{"compound": "CsLaSnSe4", "space_group": "P21", "method": "r2SCAN+rVV10", "cell volume per atom [Å³/atom]": 33.9}
{"compound": "Cs3NiO2(O2)2", "space_group": "P-1", "method": "r2SCAN+U", "cell volume per atom [Å³/atom]": 24.5}
{"compound": "Cs2P2Pt", "space_group": "No. 12", "method": "r2SCAN meta-GGA", "cell volume per atom [Å³/atom]": 35.3}
{"compound": "AlGaO8P2", "space_group": "No. 5", "method": "r2SCAN meta-GGA", "cell volume per atom [Å³/atom]": 14.3}
{"compound": "K2AgP", "space_group": "Cmcm", "method": "HSE06 hybrid DFT", "cell volume per atom [Å³/atom]": 28.7, "experiment": "volume = 28.14 Å³/atom (diffraction)"}
{"compound": "Ag2CuNbSe4", "space_group": "No. 82", "method": "vdW-DF-cx", "cell volume per atom [Å³/atom]": 24.4}
{"compound": "CrO8SbV2", "space_group": "No. 12", "method": "r2SCAN+U", "cell volume per atom [Å³/atom]": 10.3}
{"compound": "HgS", "space_group": "Pa-3", "method": "DFT (PBE)", "cell volume per atom [Å³/atom]": 24.2, "experiment": "HgS (F-43m): volume = 25.05 Å³/atom (diffraction)"}
{"compound": "Cl3Cs2I3Th", "space_group": "No. 157", "method": "r2SCAN meta-GGA", "cell volume per atom [Å³/atom]": 44.6}
{"compound": "FeO6V3", "space_group": "No. 146", "method": "r2SCAN+U", "cell volume per atom [Å³/atom]": 10.1}
{"compound": "CuKS3Zr", "space_group": "No. 63", "method": "DFT (PBE)", "cell volume per atom [Å³/atom]": 22.1}
{"compound": "sodium arsenide (Na3As)", "space_group": "No. 194", "method": "HSEsol", "cell volume per atom [Å³/atom]": 24.4, "experiment": "volume = 25.17 Å³/atom (diffraction)"}
{"compound": "GdMg6", "space_group": "R-3m", "method": "DFT (PBE)", "cell volume per atom [Å³/atom]": 24.5}
{"compound": "AlN3SiSr", "space_group": "No. 9", "method": "DFT (PBE)", "cell volume per atom [Å³/atom]": 12.5}
{"compound": "Co2Li11N7", "space_group": "No. 1", "method": "r2SCAN meta-GGA", "cell volume per atom [Å³/atom]": 9.4}
{"compound": "stannous chloride (SnCl2)", "space_group": "No. 14", "method": "r2SCAN meta-GGA", "cell volume per atom [Å³/atom]": 32.3, "experiment": "SnCl2 (Pnma): volume = 26.49 Å³/atom (diffraction)"}
{"compound": "Ba6Fe3Ge5Te5", "space_group": "R-3m", "method": "DFT (PBE)", "cell volume per atom [Å³/atom]": 32.5}
{"compound": "SrCaPtAs", "space_group": "P4/nmm", "method": "DFT (PBE)", "cell volume per atom [Å³/atom]": 24.4}
{"compound": "H2KO4Os", "space_group": "No. 4", "method": "r2SCAN meta-GGA", "cell volume per atom [Å³/atom]": 10.3}
{"compound": "ThPt2Si", "space_group": "Pnma", "method": "r2SCAN meta-GGA", "cell volume per atom [Å³/atom]": 18.9}
{"compound": "As5Li3Zr4", "space_group": "No. 164", "method": "r2SCAN meta-GGA", "cell volume per atom [Å³/atom]": 17.9}
{"compound": "ZrBr", "space_group": "P-3m1", "method": "DFT (PBE)", "cell volume per atom [Å³/atom]": 27.8, "experiment": "ZrBr (R-3m): volume = 24.86 Å³/atom (diffraction)"}
{"compound": "Gd2MgSi2", "space_group": "No. 127", "method": "DFT (PBE)", "cell volume per atom [Å³/atom]": 22.3}
{"compound": "BrCuO2Pb", "space_group": "No. 11", "method": "r2SCANh", "cell volume per atom [Å³/atom]": 20.3}
{"compound": "NbTeZr", "space_group": "No. 129", "method": "r2SCAN+rVV10", "cell volume per atom [Å³/atom]": 23.4}
{"compound": "VMoF6", "space_group": "Fm-3m", "method": "r2SCAN meta-GGA", "cell volume per atom [Å³/atom]": 15.7}
{"compound": "HKO3Si", "space_group": "No. 64", "method": "r2SCAN+rVV10", "cell volume per atom [Å³/atom]": 12.7, "experiment": "volume = 13.10 Å³/atom (diffraction)"}
{"compound": "Ca2H7La", "space_group": "No. 160", "method": "r2SCANh", "cell volume per atom [Å³/atom]": 12.7}
{"compound": "NaFeO2", "space_group": "P21/c", "method": "r2SCAN+U", "cell volume per atom [Å³/atom]": 13.5, "experiment": "NaFeO2 (Pna21): volume = 13.60 Å³/atom (diffraction)"}
{"compound": "AgBPO2F5", "space_group": "P1", "method": "r2SCAN meta-GGA", "cell volume per atom [Å³/atom]": 14.8}
{"compound": "titanium trichloride (TiCl3)", "space_group": "No. 15", "method": "r2SCAN+U", "cell volume per atom [Å³/atom]": 22.8, "experiment": "TiCl3 (R-3): volume = 24.04 Å³/atom (diffraction)"}
{"compound": "SmTe2Tl", "space_group": "No. 166", "method": "r2SCAN+rVV10", "cell volume per atom [Å³/atom]": 35.1}